With PBE+D3(BJ), we obtain for a neutral W vacancy in TaWS3Se (P3m1) (24-atom cell, from the pure elements) a defect formation enthalpy ΔH_f of 5.24 eV.
With r2SCAN+rVV10, we obtain for an isolated sheet of Si2CO2 (#119) (1 layer thick) an electron affinity χ of 4.21 eV.
With PET-MAD-S 1.6+D3(BJ) (machine-learned potential), we obtain for a neutral Va_Mg center in MgH2MoO5 (#2) (36-atom supercell, elemental reference states) a defect formation enthalpy ΔH_f of 9.11 eV.
Calculations on R8 silicon (#148) with PBEsol yield a V/N of 17.7 Å³ per atom. When Si (Fd-3m) is measured, the volume is 20.02 Å³/atom (300 K, diffraction).
With PBE+D3(BJ), we obtain for an isolated sheet of HfZrSe2Te2 (#6) (1 layer thick) an E_f of -0.97 eV per atom.
With PET-OMat-S (machine-learned potential), we obtain for HfZrVN3 (#156) an E_f of -1.52 eV per atom.
Calculations on a Sn_As center in B2AsSb (#115) (1 out of 8) with PBE yield a cell length a of 3.590 angstrom, a length of lattice vector c of 5.084 angstrom, a mean dopant–neighbour distance over the 4 closest atoms of 2.286 angstrom and a volumetric strain based on volume per atom of 1.552 %.
Calculations on a (0 1 0)-oriented surface of Zn4S3Se (#8) (3.9 Å thick) with LDA (remark: doubtful: it includes the strain energy of another functional's geometry) yield a surface energy σ of 0.56 J m-2.
With PBE, we obtain for a Pb_Sc center in YSc2N3 (#139) (1 out of 10) (remark: doubtful) a DOS near E_F (about ±0.4 eV) of 0.114 states/eV per atom.
Calculations on a (0 0 1)-oriented surface of rock salt sodium fluoride (#225) (9.4 Å thick) with SevenNet-l3i5 (machine-learned potential) yield a surface energy σ of 0.27 J m-2.
Calculations on the (100) surface of InGa2P2As (Imm2) (6.1 Å film) with BLYP yield a calculated E_g^dir of 1.036 eV.
Calculations on Sr2GaAl2Ge (#25) with PBEsol yield a DOS near E_F (about ±0.4 eV) of 0.391 states/eV per atom.
Calculations on a (1 0 0)-oriented surface of Ni3Fe (#139) (5.2 Å thick) with PBEsol yield a surface energy σ of 2.75 J m-2.
Calculations on a (11-20)-oriented surface of SrAu2 (#191) (9.6 Å thick) with PBE yield a DOS near E_F (about ±0.2 eV) of 0.322 states/eV per atom.
With PBE+D3, we obtain for a neutral H interstitial in BiSeBr (Pnma) (24-atom cell, from the pure elements) (remark: doubtful: it includes the strain energy of another functional's geometry) a defect formation enthalpy ΔH_f of 1.26 eV.
Calculations on a (1 0 0)-oriented surface of D022 zirconium trialuminide (5.9 Å thick) with r2SCAN yield a DOS near E_F (about ±0.2 eV) of 0.625 states/eV per atom.
With PBEsol, we obtain for a neutral Va_Ge center in rutile germanium dioxide (#136) (O-rich limit, 24-atom supercell) (remark: doubtful) a defect formation enthalpy ΔH_f of 6.46 eV.
With HSEsol, we obtain for a P_C center (next to 3 Hf and 1 Si) in HfSiC2 (#160) (with 3.85% phosphorus and +2.25% equibiaxial strain parallel to (0001) in the ordered crystal's frame) a calculated largest energy gap near the Fermi level of 1.021 eV, a calculated E_LUMO − E_HOMO of 0.712 eV, a total spin magnetic moment of the cell of 1 Bohr magnetons and a largest local spin magnetic moment μ_spin of 0.066 Bohr magnetons.
With rev-vdW-DF2, we obtain for a neutral Va_O center in α-lead(II) oxide (#129) (O-rich limit, 32-atom supercell) a defect formation enthalpy ΔH_f of 3.66 eV.
Calculations on a (1 0 0)-oriented surface of Sc3In2N5 (#12) (4.7 Å thick) with PET-MAD-S 1.6 (machine-learned potential) yield a surface energy σ of 3.12 J m-2.
Calculations on a neutral Ge_C center in Ge2CO2 (#119) (25-site supercell) with PBE+D3(BJ) yield an average outward displacement of the defect's nearest neighbors of 0.325 angstrom and a largest displacement of a host atom of 0.334 angstrom.
Calculations on an isolated sheet of ReSTe (#186) (1 layer thick) with PBE+rVV10L yield an E_f of 0.02 eV per atom.
With SCAN, we obtain for a (1 1 0)-oriented surface of ScAlN2 (#123) (8.6 Å thick) an electron affinity χ of 1.96 eV.
Calculations on a (11-20)-oriented surface of GaAlNP (#156) (8.6 Å thick) with MS2 (remark: doubtful: it includes the strain energy of another functional's geometry) yield a surface energy σ of 0.35 J m-2.